DFT results

BeZnPb2SbPAs2 (P1, No. 1) by DFT (r2SCAN) → ΔEf -0.06 eV atom⁻¹
HgZnS2 (I-42d, No. 122) by MS-B86bl (remark: doubtful: it includes the strain energy of another functional's geometry) → ΔEf -0.38 eV atom⁻¹
YAgTe2 (P2/m, No. 10) by PET-OMat-S+D3(BJ) (machine-learned potential) → ΔEf -0.88 eV atom⁻¹
SiTe2 (Ibam) by DFT (LDA) → ΔEf 0.03 eV atom⁻¹
GeBi2Te4 (R-3m, No. 166) by PET-OMat-S (machine-learned potential) (remark: doubtful: it includes the strain energy of another functional's geometry) → ΔEf -0.18 eV atom⁻¹ [measured: formation enthalpy -149.8 kJ/mol (powder, 298 K, EMF of concentration cells)]
Zr3N2 (R-3m) by DFT (r2SCAN) → ΔEf -1.60 eV atom⁻¹
Cd4MgZnSe5Te (Cm, No. 8) by r2SCAN-L (remark: doubtful: it includes the strain energy of another functional's geometry) → ΔEf -0.77 eV atom⁻¹
Ag2InGaO4 (R-3m, No. 166), superlattice, 2/2 stacking by DFT (r2SCAN) → ΔEf -1.28 eV atom⁻¹
Na2PdH6 (Fm-3m, No. 225) by r2SCAN+D3(BJ) → ΔEf -0.26 eV atom⁻¹
Pt2Mo-type MoNi2 (Immm) by PET-OMat-S (machine-learned potential) → ΔEf -0.09 eV atom⁻¹
Ca2Rh3In (R-3m) by PET-OMat-S (machine-learned potential) → ΔEf -0.46 eV atom⁻¹
Sc2SeO (R-3m) by DFT (r2SCAN) → ΔEf -2.33 eV atom⁻¹
Ba2Ta2O7 (Imma) by WC (remark: doubtful: it includes the strain energy of another functional's geometry) → ΔEf -3.19 eV atom⁻¹
In4AlGaN6 (Pm, No. 6) by vdW-DF-C09 (remark: doubtful: it includes the strain energy of another functional's geometry) → ΔEf -0.49 eV atom⁻¹
Ti6CN5 (P-3m1, No. 164) by r2SCAN+SOC → ΔEf -1.81 eV atom⁻¹
Sr2ScSbO6 (C2/m) by MS2 (remark: doubtful: it includes the strain energy of another functional's geometry) → ΔEf -2.92 eV atom⁻¹